Calculated properties

Crystal, Space group, System, Theory, Remark, Result, experimental value
TiGeO4, "Cmmm, no. 65", -, SevenNet-l3i5 (machine-learned potential), -, enthalpy of formation -2.32 eV/atom, -
Sr2H3I, "P-3m1, no. 164", -, HSE06 hybrid DFT, -, calculated minimum vertical band gap 3.552 eV, -
(001) KMnS2 surface, "C2/c, no. 15", 4.9 Å thick film, RPBE+U, doubtful: it includes the strain energy of another functional's geometry, surface formation energy 0.04 J m-2, -
(100) PtNiSi2 surface, "Pmn2_1, no. 31", 3.5 Å thick film, DFT (PBEsol), -, density of electronic states g(E) within roughly 0.2 eV on either side of the Fermi level 0.654 states/eV per atom, -
(11-20) MnNbAs2 surface, "P-3m1, no. 164", 6.8 Å thick film, DFT (PBEsol), -, magnetic moment per atom 0.93 μB/atom, -
yttrium monochloride, -, "S-on-Cl substitution (S_Cl) in a sheet, 5.56% S substitution", DFT (PBEsol), doubtful, density of electronic states g(E) within roughly 0.4 eV on either side of the Fermi level 1.082 states/eV per atom, -
NaLiCu2O2, "Immm, no. 71", -, PBEsol+U, -, electron effective mass 0.71 m_e, -
SnGeSiN4, "Pm, no. 6", "neutral Sn-site vacancy (V_Sn) (site 1 of 2), 28-atom supercell", LAK, -, net magnetic moment of the simulation cell (spin only) 4 μB; maximum local spin moment 0.622 μB, -
Ta3NbSi4C8, "P3m1, no. 156", -, DFT (PBE), -, density of electronic states g(E) within roughly 0.4 eV on either side of the Fermi level 0.245 states/eV per atom, -
molybdenum mononitride, "P6_3/mmc, no. 194", "neutral Mo-site vacancy (V_Mo) (site 2 of 2), 32-atom simulation cell, N-rich chemical potentials", DFT (PBE), doubtful, ΔE_f -0.92 eV, -
HfTiV2O8, "Immm, no. 71", "N-on-O substitution (N_O) (next to 1 Ti and 2 V), 4.17% N substitution", DFT (PBEsol), -, lattice parameter a 5.948 Å; cell parameter along the b axis 6.453 Å; cell length c 6.733 Å; mean distance between the dopant and its 3 nearest neighbours 1.988 Å; volume change per atom 2.164 %, -
H4MgMnO4, -, isolated sheet, HSE06 hybrid DFT, not the ground state, magnetic moment per atom 0.50 μB/atom, -
(10-11) titania surface, "P3_121, no. 152", 3.9 Å thick film, DFT-LDA, -, valence band maximum below the vacuum level 7.61 eV, TiO2 (phase not stated): ionisation energy 7.3 eV
W2S3Se, "Cm, no. 8", "isolated sheet, N = 3 layers", DFT-LDA, doubtful, valence band maximum below the vacuum level 5.75 eV, -
BN, P-6m2, "sheet, 3 layers", rev-vdW-DF2, -, cleavage energy E_cl 0.38 J m-2, -
Ge3Si3N8, "C2, no. 5", -, r2SCAN meta-GGA, -, calculated widest gap in the density of states around E_F 3.227 eV; calculated energy gap between occupied and unoccupied states 3.227 eV, -
HfSSe, "P2/m, no. 10", "isolated sheet, 1-layer", optB88-vdW, -, electron effective mass 0.32 m_e, -
SiGe3N4O2, P1, "neutral H interstitial, 30-atom cell", LAK, -, calculated widest gap in the density of states around E_F 3.789 eV; calculated energy gap between occupied and unoccupied states 0.000 eV, -
(11-20) Pb2STe surface, "P3m1, no. 156", 6.5 Å thick film, MACE-MPA-0 (machine-learned potential), -, surface formation energy 0.32 J m-2, -
silicon carbide, "P3m1, no. 156", -, r2SCAN+D3(BJ), -, calculated widest gap in the density of states around E_F 2.122 eV; calculated energy gap between occupied and unoccupied states 2.122 eV, SiC (6H): band gap 3.0 eV (approximate value)
rock-salt TiN, Fm-3m, "(110) surface, 8.9 Å film", WC, doubtful: it includes the strain energy of another functional's geometry, surface formation energy 3.06 J m-2, -
fcc platinum, -, "substitutional Zn atom (Zn_Pt), site fraction 1/27", DFT (PBEsol), -, density of electronic states g(E) within roughly 0.4 eV on either side of the Fermi level 1.330 states/eV per atom, -
SrIn2, -, "(10-10)-oriented film, t ≈ 9 Å, outermost In atoms replaced with Bi", DFT (PBE), doubtful, density of electronic states g(E) within roughly 0.2 eV on either side of the Fermi level 0.355 states/eV per atom, -
Ca3Ag3P2As, "P-62m, no. 189", -, r2SCAN meta-GGA, doubtful: it includes the strain energy of another functional's geometry, enthalpy of formation -0.87 eV/atom, -
Ag2P2Te3S3, "Cm, no. 8", -, PET-OMat-S (machine-learned potential), -, average volume per atom 26.7 Å^3/atom, -
InAlO3, "R3c, no. 161", -, DFT (PBEsol), without LO-TO splitting, highest optical phonon frequency at Γ 676 cm^-1, -
hexagonal copper monosulfide, -, -, DFT (PBEsol), -, lattice parameter a 3.744 Å; cell length c 16.19 Å, "a = 3.794, c = 16.351 Å (covellite)"
NbWSe4, Pmmn, "neutral Nb vacancy, 24-atom cell, from the pure elements", PBE+D3(BJ), -, ΔE_f 5.10 eV, -
(11-20) NaLi5P2 surface, "P3m1, no. 156", 10.8 Å thick film, rSCAN, -, valence band maximum below the vacuum level 3.60 eV, -
SiGeN2O, "Cc, no. 9", -, MACE-MPA-0 (machine-learned potential), -, average volume per atom 13.2 Å^3/atom, -
HfSiC2, -, "(11-20)-oriented film, film thickness ~10 Å, plane indexed on the ordered lattice", DFT (PBEsol), -, calculated minimum vertical band gap 0.963 eV, -
θ-aluminum oxide, "C2/m, no. 12", -, MACE-MPA-0 (machine-learned potential), -, average volume per atom 9.7 Å^3/atom, volume 9.37 Å³/atom (diffraction)